First-principles data

r2SCAN run on boron monophosphide (BP) (P6_3/mmc, No. 194), under biaxial strain of +0.75% in the (0001) plane finished: m_e* = 0.47 m_e; vs lab value: unstrained BP (zincblende, F-43m): electron mass 0.67 m_e (300 K)
B3PW91 run on Ga2In4AsSb5 (Pmm2) (remark: doubtful) finished: calculated minimum direct band gap = 0.489 eV
LDA run on cubic perovskite caesium magnesium fluoride, initialized in the P4/mbm phase finished: total-energy difference E − E_Pm-3m = 0.01 meV/atom
HSE06 run on Cd2Mg3S3Se2 (Imm2, No. 44), under biaxial strain of +0.8% in the (010) plane finished: calculated minimum direct band gap = 2.845 eV
BLYP run on Ni3Tl2SeS (R3m, No. 160), lattice parameters set to Pd3Tl2SeS values finished: electronic DOS in a window of about ±0.2 eV centered on the Fermi energy = 0.929 states/eV per atom
WC run on L11 PtCo finished: electronic DOS in a window of about ±0.2 eV centered on the Fermi energy = 1.067 states/eV per atom, Fermi-surface average of v_F = 3.922 10⁵ m/s, spin polarisation near the Fermi level = -64.50 %, maximum spin magnetic moment on a single atom = 1.901 μ_B; vs lab value: PtCo (P4/mmm): ordered moment 1.7 μB (for Co, on a powder)
rVV10 run on Fe3SnS2 (P6_3/mmc, No. 194) finished: lowest zone-center optical phonon frequency (negative if imaginary) = -44.50 1/cm
r2SCAN+D3(BJ) run on C10H6I2N2O4 (P-1, No. 2) finished: enthalpy of formation = -0.26 eV/atom